Calculated properties

1. ordered W₀.₅Mo₀.₅Se₂ (Pmmn), isolated sheet, 2-layer stack: PBE+D3(BJ) ionization potential 4.99 eV
2. (111)-oriented Mo₃Ni surface (Pm3̄m), 4.4 Å thick film: DFT (PBE) density of states within about 0.2 eV of the Fermi level 1.103 states/eV per atom
3. ordered K₀.₅Na₀.₅GaTe₂ (I422): DFT (PBEsol) elastic Debye temperature 171.6 K
4. W₂MoO₉ (Cmmm): DFT (PBEsol) volume 15.0 Å³ per atom
5. PdNi (P6̄m2): DFT (PBE) longitudinal speed of sound in a polycrystal 4.832 km/s, transverse speed of sound in a polycrystal 2.223 km/s, elastic Debye temperature 313.7 K
6. TiSnSe4 (P2/m), sheet, 1 layer: PET-OMat-S (machine-learned potential) (remark: doubtful: it includes the strain energy of another functional's geometry) formation energy -0.67 eV per atom
7. Sc₂In₄O₉ (Cm): DFT (PBEsol) density 6.491 g/cm³, mean distance to the nearest neighbour 2.121 Å, lattice constant a 13.56 Å, lattice constant b 3.259 Å, lattice constant c 8.184 Å, β of the conventional cell 101.4 °
8. (112̄0)-oriented 9R-ZnS surface, 7.7 Å thick film: DFT-LDA calculated smallest direct gap 2.652 eV [measured: bulk ZnS (zincblende, F-43m): band gap = 3.8 eV (direct)]
9. InGaSe2 (P63mc), sheet, 2 layers: HSE06@PBE (remark: doubtful) ionization potential 6.15 eV
10. Ge₄Bi₃SbTe₁₀ (Pm): PET-OMat-S (machine-learned potential) formation energy -0.11 eV per atom
11. SnS, isolated sheet: DFT (PBE) ionization potential 4.43 eV
12. Ti₂HfCN₂ (P3̄m1), neutral C vacancy (VC), 24-site supercell: AM05 density of states within about 0.4 eV of the Fermi level 0.344 states/eV per atom
13. FeAl₂B₆ (R3̄m): DFT-LDA (remark: doubtful: it includes the strain energy of another functional's geometry) formation energy -0.09 eV per atom
14. CrBr₃, isolated sheet: DFT (PBEsol) ionization potential 6.12 eV
15. ordered In₀.₂₅Ga₀.₇₅Se (Cm), isolated sheet, 2-layer stack: HSE06@PBE calculated band gap 1.95 eV
16. ordered TiSi₀.₅Ge₀.₅ (Pm), Zn dopant on a Si site (ZnSi) (site 1 of 4), 1/8 substitution: DFT (PBEsol) density of states within about 0.4 eV of the Fermi level 0.590 states/eV per atom
17. L11 CoPt (R-3m): PET-OMat-S (machine-learned potential) volume 13.6 Å³ per atom [measured: CoPt (P4/mmm): volume = 13.34 Å³/atom (diffraction)]
18. NaAgAu₂F₈ (I422): DFT (PBEsol) (remark: doubtful) hole mass (harmonic mean over directions) 6.083 m_e
19. In2AlGaS6 (R3): PBE+D3 formation energy -0.79 eV per atom
20. (101̄0)-oriented wurtzite ZnSe surface (P6₃mc), 10.4 Å thick film: DFT (PBEsol) calculated band gap 1.69 eV [measured: bulk ZnSe (wurtzite, P63mc): band gap = 2.83 eV (300 K)]
21. SnO₂, thin film exposing the (110) face, ~7 Å thick, outermost Sn replaced by Hf: HSEsol electron affinity 4.17 eV
22. TiSnSSe₃ (Pm): PBE+D3(BJ) mean spacing of the layers 5.869 Å
23. In2Si2O7 (Fd-3m): r2SCAN meta-GGA formation energy -2.40 eV per atom
24. ordered HfSnS₁.₅Te₀.₅Se₂ (Pm): r2SCAN+D3(BJ) volume 25.8 Å³ per atom
25. (112̄0)-oriented ordered Cd₀.₅Zn₀.₅Se₀.₅Te₀.₅ surface (P3m1), 8.5 Å thick film: DFT (PBEsol) electron affinity 3.90 eV
26. Bi₃SbSe₂Te₄ (Cm), neutral Se vacancy (VSe) (site 2 of 2), supercell size: 30 atoms, reference: pure elements: DFT (PBEsol) (remark: doubtful: it includes the strain energy of another functional's geometry) formation energy 1.69 eV
27. ordered Sn₀.₂₅Ge₀.₅Si₀.₂₅O₂ (Cmmm), neutral O vacancy (VO) (next to 1 Ge, 1 Si and 1 Sn), supercell size: 24 atoms, reference: pure elements: DFT (PBEsol) formation energy 4.48 eV
28. theta-Al₂O₃, Ce dopant on an Al site (CeAl) (4-fold site), 1/12 substitution: DFT (PBE) net spin moment of the cell 1 μB, largest spin moment on one atom 0.926 μB
29. (010)-oriented ordered In₀.₈Ga₀.₂P₀.₈As₀.₂ surface (Cm), 4.1 Å thick film: SCAN ionization potential 5.56 eV
30. SiSn (R-3m), (11-20) surface, 8.5 Å film, hydrogen-capped: DFT (PBE) distance between the film's outermost nuclei other than H 6.855 Å, shortest distance between two atoms other than H 2.397 Å
31. columbite TiO₂, N dopant on an O site (NO), 1/16 substitution: SevenNet-0 (machine-learned potential) substitution energy 4.38 eV
32. ordered InGa₀.₅Al₀.₅O₃ (P6̄m2), Cl dopant on an O site (ClO) (next to 1 Al), 1/24 substitution: DFT-LDA lattice constant a 3.274 Å, lattice constant c 12.22 Å, mean distance from the doped site to its nearest neighbour 2.205 Å, change in volume per atom 4.044 %